DFT results

Q: What does r2SCAN give for Sb (Pm-3m) (at 8 GPa)?
A: The V/N is 26.5 Å³/atom.
Experiment gives Sb (Pm-3m) at ambient pressure a volume of 31.55 Å³/atom (diffraction).

Task: estimate the CHGNet 0.3.0 (machine-learned potential) result for the platinum nickel silicide PtNiSi₂ (Pmc2₁, no. 26) (uniaxial [010] strain of +1.2%).
Answer: V/N 13.8 Å³/atom

Task: estimate the rigid-ion Morse (force field) result for Ca1 O6 Sn1 Sr1 Ti1 (Pmmm, no. 47) (at a pressure of 2.5 GPa).
Answer: V/N 12.3 Å³/atom

Q: What does PBE+D3(BJ) give for Cd2 S3 Se1 Zn2 (P3m1, no. 156) (uniaxial [11̄00] strain of +3.6%)?
A: The hole effective mass (harmonic mean over directions) is 0.394 m₀, the strain energy per atom is 4.842 meV per atom and the axial stress under uniaxial loading (tensile positive) is 1.967 GPa.

Q: What does r2SCAN give for ThCd2 (P6/mmm) (remark: without LO-TO splitting)?
A: The highest optical phonon frequency at Γ is 143 cm^-1.

Q: What does PBE give for the hafnium titanium carbide Hf₂TiC₃ (P3̄m1, no. 164) (+1.5% (0001) biaxial strain)?
A: The D(E) averaged from about 0.2 eV below to about 0.2 eV above E_F is 0.151 states/eV per atom, the strain energy per atom is 8.180 meV per atom and the mean in-plane stress σ_∥ (positive = tensile) is 7.450 GPa.

Q: What does PBE+D3(BJ) give for the tungsten molybdenum oxide WMoO₄ (P6̄m2, no. 187) (ε_biax = -3% in the (0001) plane, all other strains zero)?
A: The min. optical phonon freq. at Γ (imag. as negative) is 25.24 cm^-1.

Q: What does r2SCAN give for C1 Ge1 Sn2 (P6₃mc, no. 186) (+2% (0001) biaxial strain)?
A: The D(E) averaged from about 0.2 eV below to about 0.2 eV above E_F is 0.142 states/eV per atom.

Task: estimate the LDA result for the zirconium titanium carbide Zr₂TiC (P6₃/mmc, no. 194) (-0.8% (0001) biaxial strain).
Answer: D(E) averaged from about 0.2 eV below to about 0.2 eV above E_F 0.634 states/eV per atom

Task: estimate the PBEsol result for WTeO6 (P4mm).
Answer: calculated density 6.207 g/cm³, lattice parameter a 5.359 angstrom, lattice parameter c 3.796 angstrom and average distance from the Te site to its 5 nearest neighbors 1.896 angstrom

Q: What does r2SCAN give for cubic NaTaO₃ (ε_biax = +3% in the (001) plane, all other strains zero)?
A: The computed direct gap E_g,dir is 3.353 eV.
In experiments on unstrained NaTaO3 (perovskite, Pnma), the band gap is 4.0 eV (powder, solid-state synthesis at 850 °C).

Task: estimate the PET-OMat-S (machine-learned potential) result for A15 Mo₃Pt.
Answer: formation energy per atom -0.13 eV/atom

Q: What does r2SCAN give for Cr1 I1 Sb1 (P6̄m2, no. 187) (using the WSbI cell parameters)?
A: The D(E) averaged from about 0.2 eV below to about 0.2 eV above E_F is 0.502 states/eV per atom, the degree of spin polarisation around E_F is 37.03 % and the maximum atom-resolved spin moment is 3.684 Bohr magnetons.

Q: What does PBE give for the Mn-Ni compound Mn₂Ni₅ (Immm, no. 71)?
A: The calculated density is 8.207 g/cm³, the mean nearest-neighbor separation is 2.501 angstrom, the lattice parameter a is 2.635 angstrom, the unit-cell parameter b is 3.405 angstrom, the lattice parameter c is 18.19 angstrom and the average distance from the Mn site to its 12 nearest neighbors is 2.569 angstrom.

Task: estimate the PBEsol+D3(BJ) result for cubic LaAlO₃ (-0.8% (001) biaxial strain).
Answer: V/N 10.5 Å³/atom
In the lab, unstrained LaAlO3 (Pm-3m) shows a volume of 11.08 Å³/atom (diffraction).

Task: estimate the PBE result for a 2D sheet of In6 S5 Te1.
Answer: computed direct gap E_g,dir 2.018 eV

Q: What does r2SCAN give for La1 N1 O2 Ti1 (Pmma, no. 51) (at a pressure of 10 GPa)?
A: The average electron effective mass is 0.47 m₀.

Q: What does PBEsol give for C1 Ge1 Hf1 W1 (R3m, no. 160) (using the HfWCSi cell parameters)?
A: The mean nearest-neighbor separation is 2.279 angstrom and the average distance from the Ge site to its 6 nearest neighbors is 2.737 angstrom.

Q: What does vdW-DF-cx give for MgIn3 (Pm-3m)?
A: The formation energy per atom is -0.05 eV/atom.

Q: What does MS2 give for the yttrium scandium gallium nitride YScGaN₃ (Imm2, no. 44)?
A: The hole effective mass (harmonic mean over directions) is 0.468 m₀.

Task: estimate the HSE06@PBE result for SnC2Si9 (P3).
Answer: computed direct gap E_g,dir 1.753 eV

Task: estimate the PBE result for the yttrium scandium indium nitride YSc₂In₂N₅ (R3̄m, no. 166) (-1.5% (0001) biaxial strain).
Answer: lattice parameter a 3.281 angstrom, lattice parameter c 40.15 angstrom, calculated density 6.368 g/cm³, mean nearest-neighbor separation 2.306 angstrom, smallest first-neighbour distance of nitrogen 2.264 angstrom and longest N bond length in the first coordination shell 2.354 angstrom

Q: What does r2SCAN give for Nb5As6 (P63/mcm)?
A: The calculated density is 7.314 g/cm³, the mean nearest-neighbor separation is 2.598 angstrom, the lattice parameter a is 6.270 angstrom, the lattice parameter c is 12.19 angstrom and the average distance from the As site to its 6 nearest neighbors is 2.711 angstrom.

Task: estimate the r2SCAN result for Ge6 Pb1 Si4 Sn1 (Pm, no. 6) (-1.5% (010) biaxial strain).
Answer: lattice parameter a 5.692 angstrom, unit-cell parameter b 4.105 angstrom, lattice parameter c 12.01 angstrom, calculated density 5.173 g/cm³, mean nearest-neighbor separation 2.403 angstrom and smallest first-neighbour distance of germanium 2.376 angstrom

Q: What does WC give for Co2FeSi (Fm-3m)?
A: The ⟨v_F⟩ is 2.551 10⁵ m/s and the maximum atom-resolved spin moment is 2.691 Bohr magnetons.
As measured, it has an ordered moment of 2.6 μB (L2_1 full Heusler, for Fe, 300 K, XMCD at L2).

Task: estimate the PBEsol result for BaTiO3 (C2221) (+2.4% biaxial strain in the (001) plane).
Answer: hole effective mass (harmonic mean over directions) 1.727 m₀ and mean in-plane stress σ_∥ (positive = tensile) 6.052 GPa

Q: What does PBEsol give for As1 Mg1 P1 Pb1 (R3m, no. 160)?
A: The V/N is 27.6 Å³/atom.

Q: What does WC give for the Ta-Co compound Ta₂Co (I4/mcm, no. 140)?
A: The D(E) averaged from about 0.2 eV below to about 0.2 eV above E_F is 0.876 states/eV per atom.

Task: estimate the LAK result for the tantalum niobium oxide Ta₃NbO₁₀ (Pm, no. 6) (strained +1.5% in shear between [100] and [001]).
Answer: computed direct gap E_g,dir 3.255 eV

Task: estimate the MACE-MPA-0 (machine-learned potential) result for the cobalt iridium silicide CoIrSi₄ (P4/mmm, no. 123).
Answer: min. optical phonon freq. at Γ (imag. as negative) 124.8 cm^-1

Task: estimate the HSE06 result for a 2D sheet of tin selenide SnSe₂.
Answer: computed energy band gap 1.44 eV

Task: estimate the PBE result for the gallium aluminum nitride Ga₅AlN₆ (Cm, no. 8).
Answer: smallest first-neighbour distance of aluminum 1.905 angstrom and longest Al bond length in the first coordination shell 1.922 angstrom